Computed values

Se₂W₅ [I4/mmm] by r2SCAN+rVV10 -> atomic volume 17 Å³ per atom
AgO₂Sr [C2/m] by r2SCAN meta-GGA -> atomic volume 15 Å³ per atom
low-temperature lithium arsenate by HSE06 hybrid DFT -> calculated energy band gap 6.5 eV
NbPRh [Pnma], Bᵢ center by r2SCAN meta-GGA -> binding energy of a single interstitial B atom -1.82 eV, lattice volume expansion due to a single boron interstitial 8.8 Å³, change in total cell magnetisation on addition of one boron atom 0.00 μB
Ba5P2O2 [Ima2] by r2SCAN meta-GGA -> bulk modulus K 43 GPa
inverse Heusler CoFe₂Ga(1 1 0) slab by RPBE -> adsorption energy of atomic carbon at the GGA-RPBE level 1.375 eV, energy of adsorption of CH₃ (GGA-RPBE) 0.56 eV, difference in adsorption energy (C minus CH₃) calculated with the RPBE functional 0.82 eV
Al₈Ca₃O₁₆Zr [Cm] by r2SCAN meta-GGA -> formation energy per atom -3.2 eV atom⁻¹
zincospiroffite (O₈Te₃Zn₂) by HSE06+D3 -> calculated energy band gap 4.8 eV; vs experiment: band gap = 3.75 eV (single crystal, optical absorption)